We ran HSE06@PBE on LaAgO2 (space group P63/mmc) (pressurized to 5 GPa) and found that its calculated direct gap Eg,dir is 4.332 eV.
When Ti3VO8 (space group Cm) (+1% biaxial strain in the (001) plane) is calculated with DFT-PBEsol, the net magnetic moment μ is 0.08 Bohr magnetons per atom.
When In3P2As (space group Pmm2) (-1% biaxial strain in the (001) plane) is calculated with DFT-PBEsol, the mean atomic volume is 26.1 Å³/atom.
When Fe (space group Fm-3m) is calculated with TPSS, the density of electronic states g(E) within roughly 0.2 eV on either side of the Fermi level is 1.536 states/eV per atom and the mean Fermi velocity ⟨vF⟩ is 3.912 10⁵ m/s.
We ran SevenNet-l3i5+D3(BJ) (machine-learned potential) on Ba2ZrTiO6 (space group Amm2) and found that its formation energy per atom is -3.25 eV/atom.
We ran DFT-PBE on Ca3MgF8 (space group Cmmm) and found that its maximum distance from Mg to its first-shell neighbors is 2.298 angstrom.
When Cd3ZnS3Se (space group P3m1) is calculated with GLLB-SC, the calculated energy band gap is 2.18 eV.
When cubic double perovskite Ba2YBiO6 (pressurized to 2.5 GPa) is calculated with DFT (r2SCAN), the mean atomic volume is 15.6 Å³/atom. Experiment gives Ba2YBiO6 (Fm-3m) at ambient pressure a volume of 15.73 Å³/atom (diffraction).
We ran DFT-PBEsol on GdGa2AlO6 (space group R3) (uniaxially strained by +0.75% along [0001]) and found that its average strain perpendicular to the loading direction is -0.149 %.
We ran DFT-PBE on LaScAl2O6 (space group Imm2) and found that its electron effective mass is 1.74 m_e.
When ZnSiN2 (space group R3m) (biaxial ε∥ = +1%, (0001) plane) is calculated with MACE-MPA-0 (machine-learned potential) (remark: without LO-TO splitting), the highest optical phonon frequency at Γ is 956 cm-1.
When NaBiS2 (space group I41/amd) ((001) biaxial strain, ε∥ = +3%, ε⊥ = 0) is calculated with DFT (r2SCAN), the electron effective mass is 0.17 m_e.
We ran DFT-PBEsol on LaGa2 (space group P6/mmm) (+0.5% biaxial strain in the (0001) plane) and found that its density of electronic states g(E) within roughly 0.2 eV on either side of the Fermi level is 0.551 states/eV per atom, its mean Fermi velocity ⟨vF⟩ is 4.610 10⁵ m/s, its ΔE vs. the undeformed cell is 0.590 meV/atom and its average in-plane normal stress (+ tensile, − compressive) is 0.880 GPa.
When Ti2TaAl3 (space group P4/mmm) is calculated with SevenNet-l3i5 (machine-learned potential), the elastic tensor component C44 is 48.97 GPa.
We ran PBEsol+SOC on MgHgBi (space group F-43m) (remark: doubtful) and found that its mean Fermi velocity ⟨vF⟩ is 5.972 10⁵ m/s.
We ran HSE06@PBE on CdSnSeTe (space group Ima2) and found that its calculated energy band gap is 0.57 eV.